First-principles data

## tetragonal Mo₂RuCu (P4mm), with the lattice vectors of Ti₂RuCu
LDA results
calculated Eg: 0.0 eV

## rhombohedral CaGa₂ (R3̄m)
LDA results
calculated Eg: 0.0 eV

## orthorhombic LiC (Immm), under biaxial strain of +1.6% in the (001) plane
GW (G0W0 from PBE) results
calculated Eg: 5.6 eV

## zinc-blende ZnSe
PBE0@PBE results
calculated Eg: 3.1 eV
measured: band gap = 2.82 eV (zincblende, 0 K)

## CaZn2P2 (P-3m1)
HSE06@PBE results
calculated Eg: 1.6 eV

## B1 RbF
PBEsol results
calculated Eg: 5.6 eV
measured: band gap = 10.4 eV

## rock-salt BaSe (Fm3̄m)
GW (G0W0 from LDA) results
calculated Eg: 2.9 eV
measured: band gap = 3.42 eV (NaCl structure, 2 K, indirect, X-Gamma)

## rock-salt NaCl (Fm-3m)
HSE06+D3(BJ) results
calculated Eg: 6.6 eV
measured: band gap = 8.61 eV (NaCl structure)

## tetragonal ordered Sc₀.₅Ga₀.₅N (P4̄m2), with the lattice vectors of ScAlN₂
HSEsol results
calculated Eg: 3.3 eV

## zinc-blende InP (F-43m), at 3 GPa
GW (G0W0 from PBE) results
calculated Eg: 1.5 eV
measured: InP (F-43m) at ambient pressure: band gap = 1.35 eV (300 K)

## half-Heusler ZrNiGe
WC results
calculated Eg: 0.7 eV

## TiTaNb2 (Fm-3m)
PBEsol results
calculated Eg: 0.0 eV

## cubic K₂CaMgF₆ (Fm3̄m)
PBEsol results
calculated Eg: 6.7 eV

## CdCl2-type CdBr2 (R-3m), at 1 GPa
PBE+D3(BJ) results
calculated Eg: 2.7 eV
measured: CdBr2 (R-3m) at ambient pressure: band gap = 4.5 eV

## orthorhombic ordered In₀.₅Al₀.₅P₀.₅As₀.₅ (Pmm2), under biaxial strain of -0.5% in the (001) plane
HSE06@PBE results
calculated Eg: 1.7 eV

## monoclinic ordered Cs₀.₅Rb₁.₅PdC₂ (Cm)
PBE0@PBE results
calculated Eg: 3.3 eV

## rock-salt NaF (Fm-3m), at 3 GPa
GW (G0W0 from PBE) results
calculated Eg: 11.1 eV
measured: NaF (Fm-3m) at ambient pressure: band gap = 12.0 eV (298 K, approximate value)

## Ca2ZnN2 (I4/mmm), at 4 GPa
HSEsol results
calculated Eg: 1.5 eV
measured: Ca2ZnN2 (I4/mmm): optical gap = 1.6 eV (roughly, an indirect gap, at 300 K, by diffuse reflectance, on a polycrystal)

## wurtzite CdS, pressure: 2 GPa
WC results
calculated Eg: 1.1 eV
measured: CdS (P63mc) at ambient pressure: band gap = 2.4 eV (295 K)

## cubic MgO (Fm3̄m), +2% equibiaxial strain in (110), other strain components zero
GW (G0W0 from PBEsol) results
calculated Eg: 6.7 eV
measured: unstrained MgO (NaCl type, Fm-3m): band gap = 8.0 eV

## trigonal ScAlNAs (P3m1), with the lattice vectors of GaAlNAs
HSE06 results
calculated Eg: 0.7 eV

## NiCuAl (P3m1)
PBE results
calculated Eg: 0.0 eV

## NbAgCuAl (P4mm)
LDA results
calculated Eg: 0.0 eV

## rhombohedral AlBNAs (R3m), under biaxial strain of +2.4% in the (101̄0) plane
r2SCAN results
calculated Eg: 0.4 eV